Simulation summary

Calculations on Tl2WO4 in C222_1 with HSE yield a computed least direct gap of 4.09 eV. With HSE, we obtain for MgBe2F6 in I4/mmm a computed least direct gap of 9.28 eV, a density of 1.33 g/cm³ and an energy above competing phases of 43 meV/atom. With HSE, we obtain for MgScInS4 in P-4m2 a computed least direct gap of 3.03 eV and a computed band gap with spin-orbit coupling of 2.97 eV. Calculations on Th3AsN3 in P4_2/mnm with r²SCANh yield a computed least direct gap of 1.79 eV, a computed band gap with spin-orbit coupling of 1.75 eV, a density of 9.31 g/cm³ and an energy above competing phases of -13 meV/atom. Calculations on aktashite (Cu6Hg3As4S12) with HSE yield a computed least direct gap of 1.30 eV, a computed band gap with spin-orbit coupling of 1.30 eV, a density of 5.33 g/cm³ and an energy above competing phases of -5 meV/atom. In experiments on it, the density is 5.5 g/cm³ (aktashite). With HSE, we obtain for Si2S3 in P-31m a computed least direct gap of 3.58 eV. Calculations on Ag2HgGeTe2Se2 in C2 with HSE yield a computed least direct gap of 0.58 eV and a computed band gap with spin-orbit coupling of 0.43 eV. With HSE, we obtain for Zn2Ti5O12 in C2/m a computed least direct gap of 4.35 eV. With HSE, we obtain for Na6LiAl3Ge2O12 in P1 a computed least direct gap of 4.68 eV and a computed band gap with spin-orbit coupling of 4.62 eV. Calculations on Ba7Bi2V6O25 in P1 with HSE yield a computed least direct gap of 4.04 eV. With HSE, we obtain for β-SnSe in Cmcm a computed least direct gap of 0.72 eV and a computed band gap with spin-orbit coupling of 0.47 eV. When SnSe (Pnma) is measured, the band gap is 0.9 eV (indirect). When SnSe (orthorhombic (GeS-type, Pnma)) is measured, the smallest direct gap is 1.07 eV (single crystal, 20 K, photoreflectance). With HSE, we obtain for AgCuReCl6 in R3 a computed least direct gap of 2.38 eV and a computed band gap with spin-orbit coupling of 2.15 eV. Calculations on Tl2In2SeS3 in C2/c with HSE yield a computed least direct gap of 2.06 eV. In experiments on it, the smallest direct gap is 2.42 eV (layered, TlInS2 structural analog, 300 K, optical transmission and reflection). Calculations on Sr23Si8XeO40 in P4 with HSE yield a computed least direct gap of 3.56 eV. With r²SCAN+rVV10, we obtain for chalcopyrite MgGeAs2 a computed least direct gap of 1.26 eV. Calculations on Sc3Ga5O12 in P2_1/m with HSE yield a computed least direct gap of 4.75 eV, a computed band gap with spin-orbit coupling of 4.75 eV, a density of 4.89 g/cm³ and an energy above competing phases of 4 meV/atom. Calculations on CuAl3SnAs4Se in P1 with r²SCANh yield a computed least direct gap of 1.49 eV, a computed band gap with spin-orbit coupling of 1.45 eV, a density of 4.56 g/cm³ and an energy above competing phases of 77 meV/atom. With HSE, we obtain for Zn4P6N12S in I-43m a computed least direct gap of 5.99 eV. Calculations on Ac2TiO5 in Pna2_1 with HSE yield a computed least direct gap of 5.32 eV and a computed band gap with spin-orbit coupling of 5.13 eV. With HSE, we obtain for ordered MoTe1.5Se0.5 in P3m1 a computed least direct gap of 1.14 eV and a computed band gap with spin-orbit coupling of 0.94 eV. With HSE, we obtain for Zn3Sb2O3F6 in I-43m a computed least direct gap of 4.45 eV, a density of 3.48 g/cm³ and an energy above competing phases of 85 meV/atom. With r²SCAN, we obtain for Ra3GaN3 in Cmce a computed least direct gap of 1.29 eV. With HSE, we obtain for LuP2O2N3 in P2_1/c a computed least direct gap of 5.67 eV. Calculations on CdMn3Te4 in P-43m with HSE yield a computed least direct gap of 2.47 eV and a computed band gap with spin-orbit coupling of 2.31 eV. With HSE, we obtain for SrB2O4 in P2_1/c a computed least direct gap of 8.03 eV, a density of 4.07 g/cm³ and an energy above competing phases of -15 meV/atom. Calculations on NaBC in P63/mmc with HSE yield a computed least direct gap of 1.47 eV. Calculations on KCuTeO5 in P2_1/m with HSE yield a computed least direct gap of 2.79 eV and a computed band gap with spin-orbit coupling of 2.47 eV. With HSE, we obtain for Sr2LaAl3Sn2O12 in I4_1/acd a computed least direct gap of 5.39 eV and a computed band gap with spin-orbit coupling of 5.39 eV. With HSE, we obtain for BaMg3GeBiI in P-3m1 a computed least direct gap of 1.23 eV. With HSE, we obtain for Li6HfZr2N6 in P-31m a computed least direct gap of 3.44 eV and a computed band gap with spin-orbit coupling of 2.78 eV. Calculations on CsGaPo2 in I4/mcm with HSE yield a computed least direct gap of 1.76 eV and a computed band gap with spin-orbit coupling of 0.57 eV. With HSE, we obtain for K3SbO4 in P2/c a computed least direct gap of 3.97 eV and a computed band gap with spin-orbit coupling of 3.83 eV.